Computed values

Experiment gives CdTiO3 (R-3) a highest zone-centre phonon of 694 cm⁻¹ (powder, Raman spectroscopy). PET-OMAD-S (machine-learned potential) gives ilmenite cadmium titanate in R-3 (remark: without LO-TO splitting) an ω_max(Γ) of 668 cm⁻¹. PBEsol gives TiHfC2 in P4/mmm (remark: without LO-TO splitting) an ω_max(Γ) of 654 cm⁻¹. PET-OMAD-S (machine-learned potential) predicts that VFe2In in Fm-3m (remark: without LO-TO splitting) has an ω_max(Γ) of 261 cm⁻¹. PET-OMat-S (machine-learned potential) predicts that CsCl-type ruthenium aluminide (shear strain of +3% between the [110] and [001] directions) (remark: without LO-TO splitting) has an ω_max(Γ) of 327 cm⁻¹. PBEsol gives Pb2SnS2Se in I4/mmm (remark: without LO-TO splitting) an ω_max(Γ) of 168 cm⁻¹. In the lab, PdO (P42/mmc) at ambient pressure shows a highest zone-centre phonon of 651 cm⁻¹ (single crystal, polarized Raman scattering). RPBE predicts that tetragonal PdO in P42/mmc (at 5 GPa) (remark: without LO-TO splitting) has an ω_max(Γ) of 571 cm⁻¹. PBEsol+D3 gives Mg3STe2 in I-4m2 (remark: without LO-TO splitting) an ω_max(Γ) of 329 cm⁻¹. PBEsol gives BAlPSb in P3m1 (remark: without LO-TO splitting) an ω_max(Γ) of 660 cm⁻¹. PBE gives IrAu in Pm-3m (remark: without LO-TO splitting) an ω_max(Γ) of 166 cm⁻¹. PET-OMAD-S (machine-learned potential) predicts that InAl2N3 in I-4m2 (remark: without LO-TO splitting) has an ω_max(Γ) of 707 cm⁻¹. PBEsol predicts that B6P in R-3m (remark: without LO-TO splitting) has an ω_max(Γ) of 1057 cm⁻¹. PBEsol predicts that VPd2 in Immm (remark: without LO-TO splitting) has an ω_max(Γ) of 231 cm⁻¹. revPBE+D3(BJ) gives RbO3F in R3m (remark: without LO-TO splitting) an ω_max(Γ) of 938 cm⁻¹. In the lab, LiZnP (F-43m) at ambient pressure shows a highest zone-centre phonon of 363 cm⁻¹ (Raman scattering). PBEsol predicts that Nowotny–Juza lithium zinc phosphide (at 8 GPa) (remark: without LO-TO splitting) has an ω_max(Γ) of 434 cm⁻¹. PBEsol gives TiRuCN in P3m1 (remark: without LO-TO splitting) an ω_max(Γ) of 700 cm⁻¹. When BN (zinc blende, F-43m) at ambient pressure is measured, the highest zone-centre phonon is 1055 cm⁻¹ (UV Raman). PBEsol gives BN in F-43m (at 10 GPa) (remark: without LO-TO splitting) an ω_max(Γ) of 1079 cm⁻¹. PET-OMAD-S (machine-learned potential) predicts that GaBP2 in P3m1 (remark: without LO-TO splitting) has an ω_max(Γ) of 699 cm⁻¹. PBEsol predicts that KYO2 in R-3m (remark: without LO-TO splitting) has an ω_max(Γ) of 470 cm⁻¹. PBEsol predicts that B2 AlIr in Pm-3m (remark: without LO-TO splitting) has an ω_max(Γ) of 294 cm⁻¹. PBEsol predicts that ScAg2 in I4/mmm (remark: without LO-TO splitting) has an ω_max(Γ) of 219 cm⁻¹. PBEsol gives platinum(II) sulfide (PtS) in P42/mmc (at 8 GPa) (remark: without LO-TO splitting) an ω_max(Γ) of 509 cm⁻¹. Measurements on SrS (NaCl type, Fm-3m) at ambient pressure find a zone-centre TO phonon of 194 cm⁻¹. PET-OMAD-S (machine-learned potential) gives rock-salt SrS in Fm-3m (at 2 GPa) (remark: without LO-TO splitting) an ω_max(Γ) of 197 cm⁻¹. PBEsol predicts that beta-MoB in Cmcm (remark: without LO-TO splitting) has an ω_max(Γ) of 702 cm⁻¹. Measurements on Sc (P63/mmc) at ambient pressure find a highest zone-centre phonon of 230.5 cm⁻¹ (inelastic neutron scattering). PBEsol predicts that hcp scandium in P63/mmc (at 6 GPa) (remark: without LO-TO splitting) has an ω_max(Γ) of 269 cm⁻¹. PBEsol gives TaAlN2 in P3m1 (remark: without LO-TO splitting) an ω_max(Γ) of 677 cm⁻¹. PET-OMAD-S (machine-learned potential) predicts that delta′-LiAl3 in Pm-3m (remark: without LO-TO splitting) has an ω_max(Γ) of 366 cm⁻¹. PBEsol predicts that ZrTiN2 in P-6m2 (with the lattice vectors of ZrMoN2) (remark: doubtful; without LO-TO splitting) has an ω_max(Γ) of 595 cm⁻¹. PBEsol gives LaSi2Ge2 in P-3m1 (remark: without LO-TO splitting) an ω_max(Γ) of 316 cm⁻¹. PBEsol predicts that RbO3I in R3m (remark: without LO-TO splitting) has an ω_max(Γ) of 703 cm⁻¹. r²SCAN gives RuCuTi2 in P4/mmm (on the lattice of RuCuAl2) (remark: without LO-TO splitting) an ω_max(Γ) of 377 cm⁻¹. As measured, CaSi2 (layered Zintl phase, R-3m) has a highest zone-centre phonon of 415 cm⁻¹ (powder, Raman spectroscopy). PET-OMAD-S (machine-learned potential) predicts that tr3-calcium disilicide (remark: without LO-TO splitting) has an ω_max(Γ) of 414 cm⁻¹. PBEsol predicts that D03 Cu3Al (ε_biax = +1.6% in the (001) plane) (remark: without LO-TO splitting) has an ω_max(Γ) of 298 cm⁻¹.